compound & symmetry & case & method & remark & result & experiment \\
\hline
rhombohedral K$_2$PbMo$_2$O$_8$ & R-3m & - & r²SCAN+rVV10 & doubtful: it includes the strain energy of another functional's geometry & E$_{form}$ -2.2 eV/atom & - \\
hafnon (hafnium(IV) silicate) & - & substitutional Na impurity at the Hf site (Na$_\text{Hf}$), sublattice concentration 1/6 & mBJ & - & total magnetic moment per cell 3 μB; maximum local spin moment 0.483 μB & - \\
hexagonal InGaO$_3$ & - & substitutional P impurity at the Ga site (P$_\text{Ga}$), sublattice concentration 1/6 & HSE06 hybrid DFT & - & calculated maximum gap around the Fermi energy 2.488 eV; calculated energy gap between occupied and unoccupied states 0.000 eV & undoped InGaO3 (β-Ga2O3 type, C2/m): band gap 3.3 eV (approximate) \\
PtCoO$_2$ delafossite & - & substitutional Ni impurity at the Co site (Ni$_\text{Co}$), sublattice concentration 1/7 & DFT (PBEsol) & - & N(E) within ~0.4 eV of E$_F$ 0.312 states/eV per atom; spin polarization around the Fermi energy 23.11 %; total magnetic moment per cell 1.216 μB; maximum local spin moment 0.864 μB & - \\
orthorhombic MgNb$_2$S$_4$(100) & Pnnm & 5.7 Å thick & r²SCAN+SOC & doubtful: it includes the strain energy of another functional's geometry & surface energy σ 1.2 J m⁻² & - \\
PdF3 & R-3c & - & r2SCAN meta-GGA & - & N(E) within ~0.4 eV of E$_F$ 0.497 states/eV per atom & - \\
tetragonal LaIr$_2$GaGe(100) & P4/nmm & 10.5 Å thick & rev-vdW-DF2 & - & N(E) within ~0.2 eV of E$_F$ 0.598 states/eV per atom & - \\
monoclinic Mg$_3$ZnO$_4$ & C2/m & neutral Zn-on-Mg antisite defect (Zn$_\text{Mg}$) (site 2 of 3), 32-atom cell, chemical potentials of the pure elements & SevenNet-0 (machine-learned potential) & - & defect formation enthalpy ΔH$_f$ 2.6 eV & - \\
tetragonal Ti$_3$MnRh$_2$ & P4/mmm & neutral Ti-site vacancy (V$_\text{Ti}$) (8-fold site), 24-atom cell, chemical potentials of the pure elements & HSE06 hybrid DFT & doubtful: it includes the strain energy of another functional's geometry & defect formation enthalpy ΔH$_f$ 1.7 eV & - \\
monoclinic Ag$_4$Zn$_2$Ga$_5$(100) & C2/m & 9.5 Å thick & DFT-LDA & - & N(E) within ~0.2 eV of E$_F$ 0.312 states/eV per atom & - \\
monoclinic BaScCuTe$_3$ & P2$_1$/m & - & r²SCAN+D3(BJ)-ATM+SOC & doubtful: it includes the strain energy of another functional's geometry & E$_{form}$ -1.3 eV/atom & - \\
monoclinic Sn$_3$PtS$_7$Se & Cm & - & DD-r²SCANH & - & calculated maximum gap around the Fermi energy 1.844 eV; calculated energy gap between occupied and unoccupied states 1.844 eV & - \\
BaCa3Ge2 & Pmc21 & (110) surface, 8.6 Å film & r2SCAN meta-GGA & - & calculated minimum vertical band gap 0.403 eV & - \\
famatinite-type Cu$_3$AsSe$_4$ & - & substitutional Li impurity at the Cu site (Li$_\text{Cu}$) (site 2 of 2), sublattice concentration 1/12 & r2SCAN meta-GGA & - & a 5.567 angstrom; c-axis lattice parameter 11.12 angstrom; average distance from the impurity site to the 4 nearest atoms 2.473 angstrom; relative change in mean atomic volume 0.569 % & - \\
Mo2S3Te & - & V substituting for Mo (next to 4 S and 2 Te) in a sheet, 1 in 12 & HSE06 hybrid DFT & - & calculated maximum gap around the Fermi energy 1.046 eV; total magnetic moment per cell 1 μB; maximum local spin moment 0.470 μB & - \\
Sr4Sn2Sb3P & Cm & - & DFT (PBEsol) & - & E$_{form}$ -0.7 eV/atom & - \\
sanmartinite (zinc tungsten oxide) & - & substitutional Au impurity at the Zn site (Au$_\text{Zn}$), sublattice concentration 1/4 & GAM & - & total magnetic moment per cell 0.958 μB; maximum local spin moment 0.472 μB & - \\
orthorhombic thallium manganese trichloride(010) & Pnma & 5.6 Å thick & HSE06 hybrid DFT & - & conduction band minimum below the vacuum level 2.9 eV & - \\
Y2Ti2O5S2 & I4/mmm & (101) surface, 7.4 Å film & DFT (PBEsol) & - & conduction band minimum below the vacuum level 3.7 eV & - \\
cubic MgPtNiAl & F-43m & - & r²SCAN+rVV10 & - & atomic volume 14 Å3/atom & - \\
Ca$_3$YZr$_2$N$_6$ & - & slab cut parallel to the (010) plane, ~10 Å thick ({11-20} of the parent hexagonal lattice), outermost Ca replaced by Cd & DFT (PBEsol) & - & mean NN distance 2.190 angstrom; thickness excluding van der Waals radii 8.294 angstrom; d$_{NN}$ between a substituted site and the rest of the film 2.365 angstrom & - \\
orthorhombic MgCd$_2$Ga & Cmcm & - & r2SCAN meta-GGA & doubtful: it relaxed to a cell whose proportions differ from the given one's by over 8% & atomic volume 21 Å3/atom & - \\
orthorhombic Nb$_2$Al$_3$ & Fdd2 & substitutional Zn impurity at the Al site (Zn$_\text{Al}$) (10-fold site), sublattice concentration 1/18 & GAM & - & N(E) within ~0.4 eV of E$_F$ 0.515 states/eV per atom & - \\
hexagonal ScHfN$_2$ & P6$_3$/mmc & substitutional O impurity at the N site (O$_\text{N}$), sublattice concentration 1/16 & TM & doubtful: it includes the strain energy of another functional's geometry & substitution energy E$_{sub}$ -1.8 eV & - \\
rhombohedral SnZrBr$_6$ & R-3 & substitutional Se impurity at the Br site (Se$_\text{Br}$), sublattice concentration 1/24 & DFT (PBEsol) & doubtful: the moment doesn't fit the electron count, so bands are partly filled on this k-mesh & total magnetic moment per cell 0.737 μB; maximum local spin moment 0.162 μB & - \\
rhombohedral CsO$_3$Cl & R3m & - & SevenNet-0 (machine-learned potential) & - & atomic volume 21 Å3/atom & volume 19.67 Å³/atom (298 K, diffraction) \\
tetragonal magnesium germanium diarsenide & I-42d & substitutional Ga impurity at the Mg site (Ga$_\text{Mg}$), sublattice concentration 1/8 & DFT (PBEsol) & - & calculated maximum gap around the Fermi energy 0.269 eV; calculated energy gap between occupied and unoccupied states 0.000 eV & - \\
monoclinic HfTaNb$_2$S$_8$ & C2/m & - & r²SCAN+D3(BJ) & - & atomic volume 20 Å3/atom & - \\
titanite-type CaGe$_2$O$_5$ & C2/c & substitutional Mg impurity at the Ge site (Mg$_\text{Ge}$) (6-fold site), sublattice concentration 1/8 & HSE06 hybrid DFT & doubtful: the cells may differ in a second way, such as a distortion that only some of them made, so their differences needn't come from the stated change & calculated maximum gap around the Fermi energy 2.620 eV & - \\
hexagonal Hf$_4$AuZnC$_2$ & P-6m2 & - & r2SCAN meta-GGA & - & N(E) within ~0.4 eV of E$_F$ 0.546 states/eV per atom & - \\
cubic ScCo$_2$Sn & Fm-3m & substitutional Ta impurity at the Sc site (Ta$_\text{Sc}$), sublattice concentration 1/8 & DFT (PBEsol) & - & N(E) within ~0.4 eV of E$_F$ 0.515 states/eV per atom; spin polarization around the Fermi energy 26.51 %; total magnetic moment per cell 10.08 μB; maximum local spin moment 0.750 μB & - \\
monoclinic WMoSSe$_3$ & P2$_1$/m & isolated sheet, 2-layer & r²SCAN+D3(BJ) & - & E$_{vac}$ − E$_{VBM}$ 5.0 eV & - \\